Calculated properties

ScSnZn (Cmcm, No. 63); HSE06; cell volume per atom: 20.0 Å³ per atom
ordered Si₀.₅Ge₀.₅ (P4̄m2, No. 115); GFN1-xTB (tight binding); cell volume per atom: 23.1 Å³ per atom
ordered Ba₂Si₀.₅Ge₀.₅O₄ (Pmn2₁, No. 31), at 4 GPa; PBE0-1/3; cell volume per atom: 15.6 Å³ per atom
Bi₄Mg₅Sr (P3̄m1, No. 164); LDA; cell volume per atom: 28.5 Å³ per atom
CsKLi₂S₄Zr (P2, No. 3); r2SCAN+SOC; cell volume per atom: 27.9 Å³ per atom
Au2P2Se3S (P1); HSE06+D3(BJ); cell volume per atom: 21.7 Å³ per atom
silica (C2, No. 5), -2.4% biaxial strain in the (010) plane; non-SCC DFTB (tight binding); cell volume per atom: 13.6 Å³ per atom; vs experiment: unstrained SiO2 (P3221): volume 12.55 Å³/atom (diffraction)
BaLa₂MgO₅ (Immm, No. 71); OFR2; cell volume per atom: 15.2 Å³ per atom
AlGeSi6 (R3); r²SCAN; cell volume per atom: 19.1 Å³ per atom
ordered In₀.₂₅Al₀.₇₅Sb (Amm2, No. 38); PET-OMat-S (machine-learned potential); cell volume per atom: 31.7 Å³ per atom
CoRhTaZn (I4̄m2, No. 119), at 5 GPa; r²SCAN; cell volume per atom: 13.3 Å³ per atom
Pb₃S₃Se₂Sn₂ (R3m, No. 160), at 1 GPa; revPBE0+SOC; cell volume per atom: 27.2 Å³ per atom
CuHfTi (I4mm, No. 107), -3% uniaxial strain along [100]; r²SCAN; cell volume per atom: 16.7 Å³ per atom
In₄Sr (I4/mmm, No. 139); r²SCAN; cell volume per atom: 29.2 Å³ per atom
NiSiY (P6̄m2, No. 187); r²SCAN (remark: doubtful: it relaxed to a cell whose proportions differ from the given one's by over 8%); cell volume per atom: 18.2 Å³ per atom
Ca₂IrNiO₆ (I4/m, No. 87); SevenNet-0 (machine-learned potential); cell volume per atom: 11.8 Å³ per atom
ordered In₀.₂₅Ga₀.₇₅P (P3m1, No. 156); r²SCAN; cell volume per atom: 21.6 Å³ per atom
BaCaIr2N2 (P-4m2); LDA; cell volume per atom: 17.6 Å³ per atom
C₄HfTi₄ (I4/m, No. 87); OFR2; cell volume per atom: 11.7 Å³ per atom
ordered KI₁.₅Br₀.₅ (C2/m, No. 12); HSE06; cell volume per atom: 52.8 Å³ per atom
Ta2Nb2CN (P3m1), +2% biaxial strain in the (11-20) plane; HSE12s+SOC; cell volume per atom: 13.9 Å³ per atom
AuPd4 (I4/mmm); EAM (force field); cell volume per atom: 15.5 Å³ per atom
GeMoTi (I4/mmm, No. 139); MACE-MPA-0 (machine-learned potential); cell volume per atom: 15.9 Å³ per atom
F₆MnPt (R3̄, No. 148); HISS; cell volume per atom: 14.3 Å³ per atom; vs experiment: volume 13.30 Å³/atom (diffraction)